DFT results

Ni5Sc (space group P6/mmm) by PBEsol -> density 7.596 g/cm³, mean distance to the nearest neighbour 2.410 Å, lattice constant a 4.676 Å, lattice constant c 3.907 Å, mean distance from the Sc site to its 18 nearest neighbours 2.931 Å; vs observed: a = 4.69, c = 3.887 Å (diffraction)